pyrite-type CdS2
functional: HSE06
theoretical smallest direct gap: 2.50 eV
theoretical Eg (with SOC): 2.21 eV

Gd2AgO4 in Cmce, No. 64
functional: HSE06
theoretical smallest direct gap: 1.53 eV

Cs4BaCl6 in R-3c, No. 167
functional: HSE06
theoretical smallest direct gap: 6.39 eV

Zn2GaPN4 in Pmn21
functional: HSE06
theoretical smallest direct gap: 3.70 eV
theoretical Eg (with SOC): 3.70 eV

BaSm2Mo4O16 in C2/c, No. 15
functional: HSE06
remark: 4f levels left out
theoretical smallest direct gap: 5.02 eV
theoretical Eg (with SOC): 5.01 eV

SrLa2Se4 in I-42d
functional: HSE06
theoretical smallest direct gap: 2.65 eV
theoretical Eg (with SOC): 2.48 eV

CdZnSi2Sb4 in I-4, No. 82
functional: HSE06
theoretical smallest direct gap: 0.98 eV
theoretical Eg (with SOC): 0.79 eV

hexagonal perovskite Ba5Nb4O15
functional: HSE06
theoretical smallest direct gap: 4.26 eV
theoretical Eg (with SOC): 4.23 eV
calculated density: 6.28 g/cc
energy above the convex hull of competing phases: -21 meV/atom
experimental value: smallest direct gap 3.9 eV (powder, diffuse reflectance), band gap 3.85 eV (layered perovskite)